NaTaSe2 [R3m] by r2SCAN+rVV10 -> volume 20 Å³/atom
YKO2 [#194] by hybrid DFT (HSE06) -> volume 16 Å³/atom
AgIr2As2Cl [#139] by DFT (r2SCAN) -> volume 21 Å³/atom
SnCo4Ti4Sb3 [#215] by DFT (r2SCAN) -> volume 17 Å³/atom
ordered GaSb0.25P0.75 [#31] by r2SCAN+rVV10 -> volume 22 Å³/atom
Co2CaBaSi2 [#51] by DFT (r2SCAN) -> volume 23 Å³/atom
PtGe4 [#68] by DFT (r2SCAN) -> volume 18 Å³/atom
Ta3Hg [P4/nmm] by DFT (r2SCAN) -> volume 19 Å³/atom
Na3VS3O12 [#161] by DFT (r2SCAN) -> volume 12 Å³/atom [expt.: Na3VS3O12 (R-3): volume 12.47 Å³/atom (293 K, diffraction)]
ThY6CaC10 [#6] by DFT (r2SCAN) -> volume 16 Å³/atom
In3Pd2 [#164] by DFT (r2SCAN) -> volume 20 Å³/atom
CsAuSn14Te14 [I4/m] by r2SCAN+rVV10 -> volume 32 Å³/atom
Au2Hf3N2 [#59] by DFT (r2SCAN) -> volume 15 Å³/atom
V6GeSi [Pm-3] by DFT (r2SCAN) -> volume 13 Å³/atom
WKO3 [#201] by DFT (r2SCAN) -> volume 14 Å³/atom
In15Y15NaAsO48 [#1] by hybrid DFT (HSE06) -> volume 13 Å³/atom
GeSi5C6 [P-4m2] by r2SCAN+rVV10 -> volume 11 Å³/atom
Dy16O23(O2) [P1] by DFT (r2SCAN) -> volume 15 Å³/atom
Si5As6O25 [#2] by DFT (r2SCAN) -> volume 13 Å³/atom
Tm2YCo [Pnma] by DFT (r2SCAN) -> volume 25 Å³/atom
TiLi4O4 [#63] by hybrid DFT (HSE06) -> volume 10 Å³/atom
PbPt2Te [#187] by DFT (r2SCAN) -> volume 22 Å³/atom
Ba14AcBi7In6O42 [R-3] by r2SCANh -> volume 15 Å³/atom
Zn2Ba4O [#123] by DFT (r2SCAN) -> volume 32 Å³/atom